{"formula": "K₂PtTe", "sg": "No. 63", "xc": "HSE06", "formation energy from the elements [eV atom⁻¹]": -0.8}
{"formula": "MgI₂", "sg": "No. 186", "xc": "HSE06", "computed min. direct gap [eV]": 4.75}
{"formula": "LiCu₂O₂", "sg": "No. 62", "xc": "r2SCAN", "largest local moment [μB]": 0.61, "magnetization [T]": 0.00, "energy of the lowest non-ferromagnetic order relative to the ferromagnetic state [meV per magnetic atom]": -6, "experimental value": "ordered moment 0.85 μB (for Cu, give or take 0.15, the largest in an elliptical helix, the least 0.45 μB, at 12 K, by NMR and neutron diffraction, on a single crystal)"}
{"formula": "LiBaTaS₄", "sg": "No. 82", "xc": "r2SCAN", "total magnetic moment per atom [μB per atom]": 0.0}
{"formula": "CrO", "sg": "Cmcm", "xc": "r2SCAN+U", "volume [Å^3/atom]": 12}
{"formula": "K₂Co(SeO₃)₂", "sg": "No. 166", "xc": "r2SCAN+U", "total magnetic moment per atom [μB per atom]": 0.0}
{"formula": "LiMnRe₃O₁₂", "sg": "No. 6", "xc": "PBE+U", "largest local moment [μB]": 4.23, "magnetization [T]": 0.00, "energy of the lowest non-ferromagnetic order relative to the ferromagnetic state [meV per magnetic atom]": -1}
{"formula": "LaAu2", "sg": "Fd-3m", "xc": "PBE", "computed energy gap [eV]": 0.0}
{"formula": "BaZn₂Ge₂", "sg": "No. 139", "xc": "r2SCAN", "formation energy from the elements [eV atom⁻¹]": -0.4}
{"formula": "LiGdSn", "sg": "F-43m", "xc": "PBE", "crystallographic density D_x [g/cm³]": 6.41, "energy relative to competing phases [meV/atom]": 187, "crystal binding energy relative to isolated atoms [eV atom⁻¹]": 3.30, "density of states at the Fermi energy [per eV per atom]": 0.18}
{"formula": "LaGd4N5", "sg": "R-3m", "xc": "r2SCAN", "volume [Å^3/atom]": 16}
{"formula": "LiGaSi", "sg": "No. 216", "xc": "HSE06", "computed energy gap [eV]": 0.6}
{"formula": "NaLi₃Pt₂Bi₂", "sg": "No. 122", "xc": "r2SCAN", "crystallographic density D_x [g/cm³]": 9.78, "crystal binding energy relative to isolated atoms [eV atom⁻¹]": 3.21, "density of states at the Fermi energy [per eV per atom]": 0.31}
{"formula": "scotlandite (PbSO₃)", "xc": "r2SCAN", "formation energy from the elements [eV atom⁻¹]": -1.4, "experimental value": "PbSO3 (phase not stated): formation enthalpy -669.9 kJ/mol (298 K)"}
{"formula": "CrIr", "sg": "No. 123", "xc": "PBE", "formation energy from the elements [eV atom⁻¹]": 0.1}
{"formula": "Rb₂NaWCl₆", "sg": "No. 187", "xc": "r2SCAN", "crystal binding energy relative to isolated atoms [eV atom⁻¹]": 3.54}
{"formula": "GaAsO₃", "sg": "No. 182", "xc": "r2SCAN+rVV10", "crystallographic density D_x [g/cm³]": 4.90, "energy relative to competing phases [meV/atom]": 28, "crystal binding energy relative to isolated atoms [eV atom⁻¹]": 4.62}
{"formula": "TeO₃", "sg": "No. 167", "xc": "DD-r2SCANH with spin-orbit coupling", "E_g^dir − E_g (DD-r2SCANH) [eV]": 0.01}
{"formula": "Gd2Pd2Bi", "sg": "P4/mbm", "xc": "r2SCAN", "largest local moment [μB]": 7.08, "magnetization [T]": 0.00, "abs(P(E_F)) [%]": 0.0, "energy of the lowest non-ferromagnetic order relative to the ferromagnetic state [meV per magnetic atom]": -1}
{"formula": "LaRh₂Si₂", "sg": "No. 139", "xc": "r2SCAN", "crystallographic density D_x [g/cm³]": 7.55, "energy relative to competing phases [meV/atom]": -63, "crystal binding energy relative to isolated atoms [eV atom⁻¹]": 5.96, "density of states at the Fermi energy [per eV per atom]": 0.50}
{"formula": "Cs₂Hg₅Br₂Cl₁₀", "sg": "No. 12", "xc": "r2SCAN", "volume [Å^3/atom]": 32}
{"formula": "CaTiS₂", "sg": "No. 166", "case": "double counting: fixed, kelvin: 600", "xc": "PBEsol+DMFT at 600 K with a fixed double counting, paramagnetic", "DMFT bandgap E_g in the PM phase [eV]": 0.0, "mass enhancement m*/m from DFT+DMFT": 2.1, "γ_DMFT per f.u. [mJ/(mol K²)]": 12.8, "largest screened local moment along one axis from paramagnetic DMFT [μB]": 0.9, "largest unscreened (instantaneous) local moment along one axis within DMFT [μB]": 1.79}
{"formula": "SrMn2Sb2", "sg": "P-3m1", "xc": "PBE", "largest local moment [μB]": 3.85, "magnetization [T]": 0.00, "abs(P(E_F)) [%]": 0.0, "energy of the lowest non-ferromagnetic order relative to the ferromagnetic state [meV per magnetic atom]": -318}
{"formula": "NbSi₂N₄", "sg": "No. 164", "xc": "r2SCAN+rVV10", "total magnetic moment per atom [μB per atom]": 0.0}
{"formula": "Mn2NiH6", "sg": "Immm", "xc": "r2SCAN", "formation energy from the elements [eV atom⁻¹]": 0.0}
{"formula": "SiO₂", "sg": "No. 180", "xc": "r2SCAN", "total magnetic moment per atom [μB per atom]": 0.0}
{"formula": "LiMn2AsO6", "sg": "R3", "xc": "r2SCAN", "computed min. direct gap [eV]": 1.02}
{"formula": "CsAgO", "sg": "No. 63", "xc": "r2SCAN", "ε_∞ (r2SCAN)": 4.08}
{"formula": "Na2CoTiO4", "sg": "P2/c", "xc": "r2SCAN", "volume [Å^3/atom]": 11}
{"formula": "Ba(BF₄)₂", "sg": "No. 12", "xc": "PBE", "crystallographic density D_x [g/cm³]": 3.48, "energy relative to competing phases [meV/atom]": -129, "crystal binding energy relative to isolated atoms [eV atom⁻¹]": 5.39}
{"formula": "NiFe₄S₄", "sg": "No. 63", "xc": "r2SCAN+rVV10", "formation energy from the elements [eV atom⁻¹]": -0.4}
{"formula": "AgMnF3", "sg": "R-3c", "case": "start: r²SCAN", "xc": "G0W0 from r2SCAN", "G0W0 quasiparticle band gap (r2SCAN starting point) [eV]": 3.41, "minimum direct quasiparticle gap within a single spin channel (G_0W_0, r²SCAN starting point) [eV]": 3.51, "spin splitting of the conduction band edge (r2SCAN+G0W0) [eV]": 0.00, "valence band edge spin splitting (G0W0 on r2SCAN) [eV]": 0.00}